rock-salt NaBr(001) surface, 15.1 Å film; HSE06@PBE; theoretical minimum direct band gap 5.259 eV; vs measured: bulk NaBr (Fm-3m): band gap 7.7 eV (single crystal)
AlIn3N4 [P-43m]; LDA; theoretical band gap 0.6 eV
HgCdSTe [P-4m2], V_Te⁰ (next to 4 Hg), 32-atom cell, from the pure elements; BLYP+D3 (remark: doubtful: it includes the strain energy of another functional's geometry); defect formation enthalpy ΔHf 1.8 eV
NaYF4, (11-20) film, about 8 Å thick ({110} on the underlying cubic axes), with Tl for the outermost Y; HSEsol; electron affinity χ 3.8 eV
VMo₃N₄ [P-3m1], Mn_V, 1 in 4; PET-OMat-S (machine-learned potential); ΔE_sub 1.6 eV
TeSeO₆ [C2]; MACE-MPA-0+D3(BJ) (machine-learned potential); average volume per atom 14 Å3/atom
WFeGa₂Ge₂ [P-4m2]; AM05; near-Fermi-level density of states (DOS, window half-width ≈ 0.4 eV) 0.649 states/eV per atom; spin polarisation near the Fermi level -22.88 %; highest spin magnetic moment among all atomic sites 1.712 μ_B
NbV, film with its surfaces parallel to the (100) planes, about 8 Å thick; PBE (remark: doubtful); lattice constant a 4.284 angstrom; b lattice parameter 4.633 angstrom; mean nearest-neighbour distance 2.576 angstrom; thickness d from the bottommost to the topmost atom 6.225 angstrom
PtSeTe [P3m1]; SCAN (remark: doubtful); near-Fermi-level density of states (DOS, window half-width ≈ 0.4 eV) 0.280 states/eV per atom
InS, sheet; PBE+D3(BJ); electron affinity χ 3.7 eV
HfNbW₂C₃ [R3m], V_W⁰ (6-fold site), 28-atom cell, from the pure elements; PBE; defect formation enthalpy ΔHf 2.8 eV
Th2Ag [I4/mcm]; PET-MAD-S 1.6 (machine-learned potential); formation enthalpy -0.2 eV atom⁻¹
Co₂NiCu [I4/mmm]; PBEsol; formation enthalpy 0.1 eV atom⁻¹
CoPdGe₂ [Pmn2₁]; PET-OMat-S (machine-learned potential); formation enthalpy -0.3 eV atom⁻¹
ordered AlP₀.₅As₀.₅(11-20) surface [R3m], 4.0 Å film; HSE06@PBE; theoretical band gap 2.9 eV
ScInSiGeO₇ [P1], P_O (site 2 of 7), 1 in 21; LDA; theoretical energy gap between occupied and unoccupied states 0.621 eV
TiVO₄(010) surface [Pmn2₁], 7.4 Å film; r2SCAN (remark: doubtful: it includes the strain energy of another functional's geometry); surface energy σ 0.7 J/m2
HfVPt₅NiSi₈ [Pm]; revTPSS (remark: doubtful: it includes the strain energy of another functional's geometry); ΔH_mix relative to Hf₂Pt₅NiSi₈ (Pm) and V₂Pt₅NiSi₈ (Pm) -20.70 meV/atom
CaCuH₃ [Pm-3m], Ga_Cu, 1 in 8; MACE-MPA-0 (machine-learned potential); ΔE_sub 1.9 eV
ZnTe [I-4m2], Cl_Te, under +1.2% of biaxial strain in the (001) plane, 25% Cl; PBEsol+U (remark: doubtful); net spin magnetic moment per cell 0.219 μ_B; highest spin magnetic moment among all atomic sites 0.014 μ_B
NiAs-type MgTe [P6₃/mmc]; r2SCAN; formation enthalpy -1.0 eV atom⁻¹; vs measured: MgTe (phase not stated): formation enthalpy -50 kcal/mol (298 K)
rock-salt HfN [Fm-3m]; LDA; near-Fermi-level density of states (DOS, window half-width ≈ 0.4 eV) 0.289 states/eV per atom; arithmetic mean of the Voigt and Reuss shear moduli 181.9 GPa; Hill Young's modulus EH 456.5 GPa; C11 709.3 GPa; C12 111.0 GPa; C44 128.8 GPa; vs measured: shear modulus 202 GPa (cubic), Young's modulus 530 GPa (fcc), C11 679 GPa (295 K, neutron scattering), C12 119 GPa (rock salt), C44 150 GPa (295 K, neutron scattering)
SnHfGe₂O₈ [P2]; r2SCAN; formation enthalpy -2.3 eV atom⁻¹
ScTaMnCo(110) surface [P4mm], 10.8 Å film; PBE (remark: doubtful); work function Φ 4.1 eV
NbVO5 [Cm], (010) surface, 9.3 Å film; PBEsol; electron affinity χ 5.0 eV
NbW4 [R-3m]; MACE-MPA-0 (machine-learned potential); arithmetic mean of the Voigt and Reuss shear moduli 132.5 GPa; Hill Young's modulus EH 352.2 GPa; C11 512.6 GPa; C12 249.9 GPa; C13 268.6 GPa; C33 489.8 GPa
In₂GaTe₃(100) surface [Immm], 8.7 Å film; PBE; mean nearest-neighbour distance 2.924 angstrom; geometric slab thickness excluding atomic radii 7.254 angstrom; minimum atomic pair distance r_min 2.848 angstrom
Ga8P6AsSb [Cm]; AM05; average volume per atom 22 Å3/atom
MoReS₂Te₂ [Imm2], V_Te⁰ (next to 2 Mo and 1 Re), 24-atom cell, from the pure elements; r2SCAN; defect formation enthalpy ΔHf 1.8 eV
beta-AlF₃; PBE; lattice constant a 7.051 angstrom; b lattice parameter 12.21 angstrom; c-axis length 7.283 angstrom; vs measured: a = 6.931, b = 12.002, c = 7.134 Å (diffraction, on the paper's own axes)
ordered Hf₀.₇₅Zr₀.₂₅O₂ [P1]; PBE; formation enthalpy -3.5 eV atom⁻¹
ordered Sn₀.₅Ge₀.₅O₂(100) surface [P-42₁m], 9.3 Å film; PBE0@PBE; electron affinity χ 6.0 eV